We ran HSEsol on WOF4 (tungsten oxide tetrafluoride) in P-1 (remark: it relaxed far from the starting structure) and found that its average volume per atom is 18.5 Å³ per atom. When WOF4 (C2/m) is measured, the volume is 14.86 Å³/atom (diffraction).
We ran vdW-DF3-opt2 on Sm2Ti2O5S2 in I4/mmm and found that its length of lattice vector a is 3.813 angstrom and its c-axis length is 23.032 angstrom. In the lab, it shows a = 3.819, c = 22.964 Å (diffraction).
When scheelite-type strontium molybdate in I41/a is calculated with MS2, the average volume per atom is 14.6 Å³ per atom. When it is measured, the volume is 14.71 Å³/atom (diffraction).
When α-niobium dioxide is calculated with B3LYP, the calculated smallest direct band-gap energy E_g,dir is 1.99 eV.